Calculated properties

| Compound | Symmetry | Case | observed | Theory | Remark | Result |
|---|---|---|---|---|---|---|
| CoTaNbSb3 | I212121 | - | - | GGA-PBEsol | - | volume per atom 19.0 Å^3/atom |
| HfV2N | No. 129 | - | - | AM05 | - | N(E) within ~0.2 eV of EF 0.798 states/eV per atom |
| Ca2Ir3Sn | No. 166 | - | - | vdW-DF-cx | doubtful: it includes the strain energy of another functional's geometry | formation energy from the elements -0.44 eV per atom |
| Fe12Si5 | No. 155 | - | - | PET-OMat-S (machine-learned potential) | - | volume per atom 11.4 Å^3/atom |
| BaSrAg2O8 | No. 1 | - | - | evGW0@PBEsol | - | calculated energy band gap 2.18 eV |
| Ag2SbInTe4 | No. 5 | - | - | r²SCAN | doubtful | average electron effective mass 0.31 m₀ |
| CaZnOTe | No. 186 | - | - | DD-r²SCANH | - | calculated energy band gap 2.96 eV |
| C10H10Au2Cl2N2Se2 | No. 2 | - | - | rVV10 | - | volume per atom 13.6 Å^3/atom |
| PdIn | No. 12 | - | PdIn (Pm-3m): formation enthalpy -122.8 kJ/mol, or -0.6364 eV/atom (powder, 320 K, liquid-tin solution calorimetry) | DFT-LDA | doubtful: it includes the strain energy of another functional's geometry | formation energy from the elements -0.53 eV per atom |
| AlB2-type CrB2 | - | +1% isotropic strain within the (0001) plane | unstrained CrB2 (P6/mmm): band gap 0 eV (a metal, no gap) | HSE | - | calculated energy band gap 0.00 eV |
| WRu2Ni | P4/mmm | - | - | HSE12 | - | N(E) within ~0.2 eV of EF 0.276 states/eV per atom; avg. Fermi velocity vF 8.545 10⁵ m/s |
| Pb4MgSe2Te3 | I4mm | - | - | GFN1-xTB (tight binding) | - | lowest optical phonon frequency at Γ (imaginary shown as negative) -60.15 cm^-1 |